formula; symmetry; system; theory; remark; result; expt.
Ba1 N2; C2/c, #15; ε_[100] = -3.6%, uniaxial; DFT-PBEsol; -; volume 17.6 Å³/atom; unstrained Ba1 N2 (C2/c): volume = 18.39 Å³/atom (295 K, diffraction)
F2 Pb1; Fm-3m, #225; -; DFT (LDA); -; "lattice constant a 5.806 Å; density 8.322 g/cm³; mean distance to the nearest neighbour 2.514 Å"; a = 5.939 Å (powder XRD), density = 7.763 g/cm³ (fluorite, single crystal, 291 K)
La1 O2 Te1 Ti1; P4/mmm, #123; -; MACE-MPA-0 (machine-learned potential); -; lowest optical phonon at the zone centre (negative if imaginary) -427.2 cm⁻¹; -
NaNbN2; R-3m; +3% biaxial strain in the (0001) plane; DFT-PBEsol; -; volume 12.3 Å³/atom; -
Co1 Mn1 Pt1; I4mm, #107; -; DFT-PBEsol; -; volume 12.6 Å³/atom; -
Al8 Ca1 Co2 In1; Cmmm, #65; -; MACE-MPA-0 (machine-learned potential); without LO-TO splitting; top optical phonon 445 cm-1; -
Be3 Cd1 S2 Se2; R3m, #160; -; DFT-PBEsol; -; volume 17.9 Å³/atom; -
Cl1 Cr2 P1; P4mm, #99; -; DFT-r2SCAN; -; "density of states within about 0.4 eV of the Fermi level 0.556 states/eV per atom; largest spin moment on one atom 2.339 μB"; -